Computed values

rhombohedral Hg4 Pb1 S1 Se4 in R3m, No. 160 / MACE-MPA-0 (machine-learned potential) / volume: 25.0 Å³/atom
Pb2ZnWO6 in I4/m / SevenNet-0 (machine-learned potential) / volume: 13.4 Å³/atom
hexagonal N1 Zr1 in P$\bar{6}$2m, No. 189 / MS0 / volume: 13.2 Å³/atom; vs lab value: N1 Zr1 (Fm-3m): volume 11.99 Å³/atom (diffraction)
tetragonal Pt6 Sn1 Ti1 in P4/mmm, No. 123 / HSE12s+SOC / volume: 15.4 Å³/atom
Li7Nb12N24 in P-1 / PBEsol / volume: 11.8 Å³/atom
double perovskite NaLa$_{2}$TaO$_{6}$, under biaxial strain of +1.6% in the (100) plane / PET-OMat-S (machine-learned potential) / volume: 14.6 Å³/atom
hexagonal Ge1 Pd1 Zr1 in P6$_{3}$mc, No. 186 / PBEsol / volume: 17.3 Å³/atom
monoclinic Ag1 Al1 Cd2 Se4 in Cm, No. 8 / r²SCAN / volume: 26.8 Å³/atom
tetragonal Ag1 Cu6 Pt1 in P4/mmm, No. 123 / PBEsol / volume: 12.5 Å³/atom
In5C3N in P63mc / PBEsol / volume: 16.5 Å³/atom
tetragonal Co2 Cr1 Ge1 in P4/mmm, No. 123, at a pressure of 4 GPa / PBEsol / volume: 11.2 Å³/atom
Tl4Se5Te in I4/m, at 1 GPa / PBEsol / volume: 26.2 Å³/atom
cubic Ga1 Li1 Pt1 Ti1 in F$\bar{4}$3m, No. 216 / r²SCAN / volume: 14.2 Å³/atom
trigonal F6 K1 Mn1 V1 in P312, No. 149, under biaxial strain of -1% in the (0001) plane / r²SCAN / volume: 15.8 Å³/atom
orthorhombic Al5 Sb3 Te3 in Pmm2, No. 25, under biaxial strain of +1% in the (001) plane / r²SCAN / volume: 31.5 Å³/atom
tetragonal Ag1 Cu1 in P4/mmm, No. 123, -2% uniaxial deformation along [100] / r²SCAN / volume: 14.4 Å³/atom